First-principles data

cubic PbCsBr3 (space group Pm-3m, No. 221), under uniaxial strain of +0.5% in the [110] direction by SCAN => harmonic mean of the directional hole effective masses 0.165 m_0, E(ε) − E(0) 0.036 meV atom⁻¹, uniaxial stress (+ tensile, − compressive) 0.073 GPa; vs experiment: unstrained PbCsBr3 (Pnma): hole mass 0.24 m_e (single crystal, angle-resolved photoelectron spectroscopy)
triclinic C14H6Mn2O6 (space group P-1, No. 2), 1.5 GPa by HSE06+D3 (remark: doubtful) => harmonic mean of the directional hole effective masses 7.015 m_0
CdSnO2 (space group Pmm2), at 8 GPa by r²SCAN+rVV10 (remark: doubtful) => harmonic mean of the directional hole effective masses 0.392 m_0
rhombohedral CeNF (space group R-3m, No. 166), in the ThNF lattice by DFT-PBEsol => harmonic mean of the directional hole effective masses 1.562 m_0, polycrystalline shear modulus in the Voigt-Reuss-Hill approximation 42.25 GPa, polycrystalline Young's modulus (Hill) 102.9 GPa, C11 149.6 GPa, C12 50.69 GPa
TiSiC2 (space group P63mc) by WC (remark: doubtful) => harmonic mean of the directional hole effective masses 1.560 m_0
trigonal ordered In0.75Al0.25P0.75As0.25 (space group P3m1, No. 156), -2.25% biaxial (0001) strain at constant perpendicular cell length by DFT-PBEsol => harmonic mean of the directional hole effective masses 0.177 m_0, E(ε) − E(0) 13.40 meV atom⁻¹, direction-averaged in-plane stress σ_ip (positive for tension) -4.013 GPa
CaMgTi4O10 (space group Amm2), -0.5% uniaxial strain along [001] by DFT-PBEsol => harmonic mean of the directional hole effective masses 2.261 m_0, E(ε) − E(0) 0.106 meV atom⁻¹, uniaxial stress (+ tensile, − compressive) -0.491 GPa
orthorhombic TaSn2CrO8 (space group Immm, No. 71) by DFT-r2SCAN (remark: doubtful) => harmonic mean of the directional hole effective masses 3.497 m_0
ScSb3Se4Te2, free-standing 2D crystal by DFT-PBEsol => harmonic mean of the directional hole effective masses 0.582 m_0
BaTiO3 (space group Amm2), +5.4% shear strain between [001] and [010] by TASK (remark: doubtful) => harmonic mean of the directional hole effective masses 1.289 m_0
SiO2 (space group P21/c), -2.25% biaxial strain in the (100) plane by TASK => harmonic mean of the directional hole effective masses 2.496 m_0
CuZnGaSe3 (space group Cc) by DFT-PBEsol (remark: doubtful: the gap is so narrow that the bands may be inverted) => harmonic mean of the directional hole effective masses 0.096 m_0
hexagonal RuN3O3Cl (space group P6_3mc, No. 186) by LAK => harmonic mean of the directional hole effective masses 2.166 m_0
monoclinic HfGeO4 (space group Pc, No. 7), in the HfZrO4 lattice by DFT-PBEsol => harmonic mean of the directional hole effective masses 1.340 m_0
rhombohedral Ag2KAsCl6 (space group R-3, No. 148) by WC (remark: doubtful) => harmonic mean of the directional hole effective masses 2.717 m_0
tetragonal CdBa4O5 (space group I4/m, No. 87), in the Ba4SrO5 lattice by DFT-r2SCAN (remark: doubtful) => harmonic mean of the directional hole effective masses 1.141 m_0
vacancy-ordered double perovskite PtCs2Cl6, under uniaxial strain of +0.8% in the [110] direction by WC (remark: doubtful) => harmonic mean of the directional hole effective masses 3.228 m_0
Na2BaSrB2O6 (space group Cm), -2% biaxial strain in the (100) plane by DFT-HSE06 (remark: doubtful) => harmonic mean of the directional hole effective masses 2.167 m_0
rhombohedral Al5In2P6As (space group R3m, No. 160), +1.5% biaxial (11-20) strain at constant perpendicular cell length by DFT-r2SCAN => harmonic mean of the directional hole effective masses 0.354 m_0, E(ε) − E(0) 5.969 meV atom⁻¹, direction-averaged in-plane stress σ_ip (positive for tension) 2.802 GPa
CdAl4Sb4Se (space group R3m), -1.2% uniaxial strain along [11-20] by TASK => harmonic mean of the directional hole effective masses 0.276 m_0
monoclinic C4H7N3S2 (space group P2_1/c, No. 14) by rVV10 (remark: doubtful: the cells may differ in a second way, such as a distortion that only some of them made, so their differences needn't come from the stated change) => harmonic mean of the directional hole effective masses 1.140 m_0
CuAg2NbS3Te (space group Cc) by optPBE-vdW => harmonic mean of the directional hole effective masses 0.727 m_0
Na2ZnTiTe4 (space group I-4) by DFT-PBEsol => harmonic mean of the directional hole effective masses 0.799 m_0
SrLuCuS2Se (space group Cmcm) by DFT-PBEsol => harmonic mean of the directional hole effective masses 0.503 m_0
tetragonal KCsSe (space group P4/nmm, No. 129) by SCAN => harmonic mean of the directional hole effective masses 1.711 m_0, median of the optical transition energies 5.717 eV
rhombohedral Ga7PAs6 (space group R3m, No. 160), in the Al7PAs6 lattice by rev-vdW-DF2 => harmonic mean of the directional hole effective masses 0.069 m_0
rhombohedral ordered Ge1.5Si1.5N4 (space group R3, No. 146), +3% [0001] uniaxial strain, lateral dimensions fixed by DFT (LDA) (remark: doubtful) => harmonic mean of the directional hole effective masses 1.287 m_0
Cs2Te3 (space group Cmc21), +1% uniaxial strain along [100] by DFT-PBEsol => harmonic mean of the directional hole effective masses 0.708 m_0, E(ε) − E(0) 0.316 meV atom⁻¹, uniaxial stress (+ tensile, − compressive) 0.236 GPa
PbZn6Te7 (space group R3m), on the lattice of CdZn6Te7 by DFT-PBEsol => harmonic mean of the directional hole effective masses 0.477 m_0
rhombohedral CdNaI3 (space group R-3, No. 148) by HLE17 (remark: doubtful) => harmonic mean of the directional hole effective masses 1.385 m_0
cubic BiScCaRaO6 (space group F-43m, No. 216) by DFT-PBEsol (remark: doubtful) => harmonic mean of the directional hole effective masses 1.184 m_0
orthorhombic CuSiO3 (space group Pmma, No. 51), ε_biax = -0.8% in the (001) plane by r²SCAN+D3(BJ) (remark: not the ground state; doubtful) => harmonic mean of the directional hole effective masses 2.109 m_0